germanium carbide in R-3m, No. 166 (-1.2% uniaxial strain along [0001]) was studied in RPBE, where its me* equals 0.33 mₑ.

magnesium cyanamide in R-3m, No. 166 (-1.2% biaxial strain in the (0001) plane) was studied in BLYP, where its calculated Eg (direct) equals 4.779 eV.

zircon-type lutetium orthophosphate was studied in PBE, where its calculated Eg (direct) equals 5.747 eV. Experimentally, it has an optical gap of 8.6 eV (host exciton creation energy).

VFeP in F-43m, No. 216 was studied in PBEsol (remark: doubtful), where its total (electronic + ionic) dielectric constant equals 48.7.